First-principles data

Q: What does PET-OMat-S (machine-learned potential) give for NbCo₂Zn (space group No. 225) (remark: without LO-TO splitting)?
A: The top optical phonon is 224 cm⁻¹.

Q: What does r2SCAN meta-GGA give for LaNiCu₂ (space group No. 160) (remark: without LO-TO splitting)?
A: The top optical phonon is 243 cm⁻¹.

Task: estimate the HSE06+D3 result for 1T-stannic selenide (remark: without LO-TO splitting).
Answer: top optical phonon 259 cm⁻¹

Q: What does r2SCAN meta-GGA give for scheelite-type CaMoO4 (space group I41/a) (+1% biaxial strain in the (110) plane) (remark: without LO-TO splitting)?
A: The top optical phonon is 892 cm⁻¹.
Experimentally, unstrained CaMoO4 (I41/a) has a highest zone-centre phonon of 877 cm⁻¹ (Raman spectroscopy).

Q: What does PET-OMAD-S (machine-learned potential) give for Ge₃C (space group No. 156) (remark: without LO-TO splitting)?
A: The top optical phonon is 725 cm⁻¹.

Task: estimate the DFT (PBEsol) result for Ti₃Fe₂Zn (space group No. 123) (at 7.5 GPa) (remark: without LO-TO splitting).
Answer: top optical phonon 365 cm⁻¹

Task: estimate the r2SCAN+rVV10 result for nickel monoselenide (space group No. 166) (remark: without LO-TO splitting).
Answer: top optical phonon 270 cm⁻¹

Task: estimate the r2SCAN meta-GGA result for Fe₃PtNi₂ (space group No. 156) (remark: without LO-TO splitting).
Answer: top optical phonon 306 cm⁻¹

Q: What does DFT (PBEsol) give for La₂Br₄ICl (space group No. 38) (+3.6% shear strain between [010] and [100]) (remark: without LO-TO splitting)?
A: The top optical phonon is 216 cm⁻¹.

Task: estimate the DFT (PBEsol) result for antifluorite dimagnesium silicide (+2% biaxial strain in the (001) plane) (remark: without LO-TO splitting).
Answer: top optical phonon 266 cm⁻¹
As measured, unstrained Mg2Si (Fm-3m) has a highest zone-centre phonon of 266.9 cm⁻¹ (300 K, infrared-active TO mode).

Task: estimate the r2SCAN meta-GGA result for B₄AlSb₃As₂ (space group No. 44) (+2.25% uniaxial strain along [001], other dimensions held) (remark: without LO-TO splitting).
Answer: top optical phonon 595 cm⁻¹

Task: estimate the r2SCAN meta-GGA result for ordered Mg₀.₅Zn₀.₅O (space group No. 141) (on the lattice of MgNiO2) (remark: without LO-TO splitting).
Answer: top optical phonon 546 cm⁻¹

Q: What does PET-OMAD-S (machine-learned potential) give for CrB-type titanium monoboride (remark: without LO-TO splitting)?
A: The top optical phonon is 740 cm⁻¹.

Task: estimate the r2SCAN meta-GGA result for CdSnF₆ (space group No. 225) (on the lattice of CaSnF6) (remark: without LO-TO splitting).
Answer: top optical phonon 618 cm⁻¹

Q: What does HSE06 hybrid DFT give for BaZnIn₃ (space group No. 119) (remark: without LO-TO splitting)?
A: The top optical phonon is 153 cm⁻¹.

Task: estimate the r2SCAN meta-GGA result for Sn2Ge3SiN8 (space group R3m) (-1.5% uniaxial strain along [0001]) (remark: without LO-TO splitting).
Answer: top optical phonon 917 cm⁻¹

Task: estimate the PET-OMAD-S (machine-learned potential) result for TiSi₄C₅ (space group No. 82) (remark: without LO-TO splitting).
Answer: top optical phonon 794 cm⁻¹

Q: What does DFT (PBEsol) give for CaMgAgY (space group F-43m) (remark: without LO-TO splitting)?
A: The top optical phonon is 227 cm⁻¹.

Task: estimate the DFT (PBEsol) result for TaNb₄VC₃ (space group No. 156) (remark: without LO-TO splitting).
Answer: top optical phonon 658 cm⁻¹

Q: What does DFT (PBEsol) give for CaPtCuSi₂ (space group No. 119) (remark: without LO-TO splitting)?
A: The top optical phonon is 412 cm⁻¹.

Task: estimate the DFT (PBEsol) result for SrCuGe3 (space group I4mm) (on the lattice of SrPtGe3) (remark: without LO-TO splitting).
Answer: top optical phonon 209 cm⁻¹

Task: estimate the PET-OMat-S (machine-learned potential) result for Rh2O3(II)-type diindium trioxide (+3% biaxial strain in the (010) plane, other dimensions held) (remark: without LO-TO splitting).
Answer: top optical phonon 526 cm⁻¹
Experimentally, unstrained In2O3 (cubic bixbyite, Ia-3) has a highest zone-centre phonon of 636.2 cm⁻¹ (single crystal, 10 K, Raman spectroscopy).

Q: What does PET-OMAD-S (machine-learned potential) give for MgLa₂Al (space group No. 225) (remark: without LO-TO splitting)?
A: The top optical phonon is 200 cm⁻¹.

Q: What does PBE0-1/3 give for AlTaO4 (space group F-43m) (on the lattice of AlVO4) (remark: without LO-TO splitting)?
A: The top optical phonon is 1302 cm⁻¹.